Calculated properties

HSE06 gives Sn3Se2S4 in C2/m a calculated Eg of 1.90 eV.
DD-r2SCANH with spin-orbit coupling predicts that tetragonal bismuthyl bromide has a calculated Eg of 3.13 eV. Measurements on BiOBr (P4/nmm) find a band gap of 2.87 eV.
HSE06 gives Tl3CO3F in P6_3/m, hexagonal a calculated Eg of 3.57 eV.
HSE06 predicts that Cs2AgCl in R-3m has a calculated Eg of 1.91 eV.
HSE06 gives KAgBi2S4 in C2/m a calculated Eg of 1.62 eV.
HSE06 gives paraelectric antimony sulfide iodide a calculated Eg of 2.26 eV. In the lab, SbSI (Pnma) shows a band gap of 1.9 eV (powder, room-temperature diffuse reflectance).
HSE06 predicts that TlRbI4 in I4mm, tetragonal has a calculated Eg of 2.31 eV.
r2SCAN predicts that ZnMo3 in Pm-3n, cubic has a calculated Eg of 0.00 eV.
HSE06 predicts that Lu2SiCl2 in R-3m, rhombohedral has a calculated Eg of 0.24 eV.
HSE06 predicts that KNa2Cu3Sb2 in R-3m has a calculated Eg of 1.17 eV.
HSE06 gives lithia in Fm-3m, cubic a calculated Eg of 6.65 eV. Experiment gives it a band gap of 8.0 eV (single crystal).
PBE predicts that Ti2CH in R-3m, rhombohedral has a calculated Eg of 0.00 eV.
r2SCAN gives PtMg2Sr in Cmcm, orthorhombic a calculated Eg of 0.00 eV.
GW (G0W0 from r2SCAN) predicts that PbTiO3 in R3m (start: r²SCAN) has a calculated Eg of 3.70 eV.
DD-r2SCANH with spin-orbit coupling predicts that WAl2O6 in P-31m, trigonal has a calculated Eg of 4.37 eV.
r2SCAN+D4 predicts that La2GeI2 in P-3m1 has a calculated Eg of 0.60 eV.